According to r2SCAN+rVV10, NiZrSe2 (P21/m) (no spin) has a cell volume per atom of 19.3 A^3/atom. According to r2SCAN, lithium palladium arsenide (Li2PdAs) (F-43m) has a cell volume per atom of 13.8 A^3/atom. According to r2SCAN, intermetallic Yb2InSn2 (P4bm) has a cell volume per atom of 27.4 A^3/atom. At the r2SCAN level, Ca3Hg4Po (P-3m1) shows a cell volume per atom of 28.6 A^3/atom. At the r2SCAN+rVV10 level, lanthanum gallium nitride (La3GaN) (Pm-3m) shows a cell volume per atom of 25.8 A^3/atom. At the r2SCAN level, intermetallic LaMg2Ag2 (I4/mmm) shows a cell volume per atom of 23.9 A^3/atom. According to r2SCAN, Rb2TaO3(OH) (Cm) has a cell volume per atom of 14.8 A^3/atom. At the r2SCAN level, NaIOF4 (I4) shows a cell volume per atom of 21.7 A^3/atom. At the r2SCAN level, lithium magnesium copper antimonide (Li7Mg4Cu7Sb2) (P-3m1) shows a cell volume per atom of 16.3 A^3/atom. Experiment gives PdBi2 (I4/mmm) a volume of 24.46 Å³/atom (diffraction). According to PBE, PdBi2 (I4/mmm) has a cell volume per atom of 25.5 A^3/atom. Experiment gives Li2Ge4O9 (Pca21) a volume of 11.36 Å³/atom (150 K, diffraction). According to r2SCAN, Li2Ge4O9 (Pca21) has a cell volume per atom of 11.4 A^3/atom. According to r2SCAN, Cs2Te4O9 (R3m) has a cell volume per atom of 20.4 A^3/atom. At the r2SCAN level, NiAs-type BaO shows a cell volume per atom of 21.2 A^3/atom. According to r2SCAN, intermetallic HfAuBe (P63/mmc) has a cell volume per atom of 16.0 A^3/atom. At the r2SCAN+rVV10 level, cadmium indium selenide (CdIn2Se4) (P-42m) shows a cell volume per atom of 28.6 A^3/atom. At the r2SCAN level, Mg(SCN)2 (P21/c) shows a cell volume per atom of 17.1 A^3/atom. According to LDA, zinc carbide (ZnC2) (P-3m1) has a cell volume per atom of 10.7 A^3/atom. According to r2SCAN+rVV10, BeCs3IBr4 (I4/mcm) has a cell volume per atom of 38.5 A^3/atom. At the HSE06 level, sodium lithium aluminum sulfide (Na4LiAlS4) (I222) shows a cell volume per atom of 20.9 A^3/atom. According to r2SCAN+rVV10, NaNbB2O6 (Cc) has a cell volume per atom of 12.1 A^3/atom. At the r2SCAN level, potassium iridium hydride (K2IrH6) (Fm-3m) shows a cell volume per atom of 15.2 A^3/atom. According to r2SCAN+rVV10, strontium magnesium phosphide (SrMg5P4) (P-3m1) has a cell volume per atom of 21.1 A^3/atom. At the r2SCAN level, sodium magnesium aluminum fluoride (NaMgAlF6) (R3) shows a cell volume per atom of 11.5 A^3/atom. According to r2SCAN, calcium zinc phosphide (Ca2ZnP2) (Cmc21) has a cell volume per atom of 22.0 A^3/atom. According to r2SCAN+rVV10, Cd2SeCl2 (P-3m1) has a cell volume per atom of 23.9 A^3/atom. At the HSE06+D3 level, Sb2S2BrCl (Pmn21) shows a cell volume per atom of 24.6 A^3/atom. According to r2SCAN, strontium lead titanium oxide (SrPbTi2O6) (I4mm) has a cell volume per atom of 12.3 A^3/atom. Measurements on BaP2O6 (P21/c) find a volume of 13.94 Å³/atom (diffraction). At the r2SCAN+rVV10 level, BaP2O6 (P21/c) shows a cell volume per atom of 13.8 A^3/atom. According to PBE, PtInGa (F-43m) has a cell volume per atom of 20.5 A^3/atom. According to r2SCAN, intermetallic Li2IrSn (F-43m) has a cell volume per atom of 15.2 A^3/atom. According to r2SCAN, intermetallic NaHoGa4 (P-6m2) has a cell volume per atom of 19.4 A^3/atom. According to r2SCAN, cesium cadmium zirconium selenide (Cs2CdZrSe4) (Fddd) has a cell volume per atom of 54.4 A^3/atom.